Crystal, Space group, System, measured, Functional, V/N [Å³ per atom]
SrMg2P2, "P-3m1, no. 164", -, -, HSE06, 23.1
Pr3Ni4Ga4, "Immm, no. 71", -, -, r²SCAN, 19.1
Sm3SbO3, "C2/m, no. 12", -, "volume = 19.74 Å³/atom (293 K, diffraction)", r²SCAN, 20.0
ErTiO3Br, C2/m, -, -, r²SCAN, 15.4
HoAsSe, Pnma, -, -, r²SCAN, 22.0
HfTaMn, "Imma, no. 74", -, -, r²SCAN, 17.3
D023 TiAl3, -, -, -, r²SCAN, 15.6
Tm2Co3Si5, C2/c, -, -, r²SCAN, 14.2
Co5Ir3, C2/c, -, -, r²SCAN, 12.2
Ac3Pt8Au, "R3m, no. 160", -, -, r²SCAN, 20.3
Ti3C2Se2, "R-3m, no. 166", -, -, r²SCAN, 14.9
NdZnI, "P-3m1, no. 164", -, -, rev-vdW-DF2, 30.5
Li2BaPt3, "P6/mmm, no. 191", -, -, r²SCAN, 18.0
TiIr3Al2, "P4/mmm, no. 123", -, -, r²SCAN, 13.9
Sc3ZrON3, "I-43m, no. 217", treated as non-magnetic, -, r²SCAN, 11.4
Zr4O5N2, "I4cm, no. 108", -, -, r2SCAN+rVV10, 11.9
MgVO3, Cmcm, -, MgVO3 (Cmmm): volume = 13.88 Å³/atom (diffraction), r2SCAN+U, 13.9
LuRhGe2, "Immm, no. 71", -, -, r2SCAN+rVV10, 18.0
Ag2HgGeSeS3, Cm, -, -, HSE06, 24.1
Ca2SiN2, "P42/mbc, no. 135", -, -, r²SCAN, 15.1
Ne63Li, "Fm-3m, no. 225", -, -, rev-vdW-DF2, 23.9
MnAl2Si, "P42/mnm, no. 136", -, -, r²SCAN, 15.1
Rh3Cu5, "R-3m, no. 166", -, -, r²SCAN, 12.6
LaCeNiPt, "Amm2, no. 38", -, -, r²SCAN, 23.5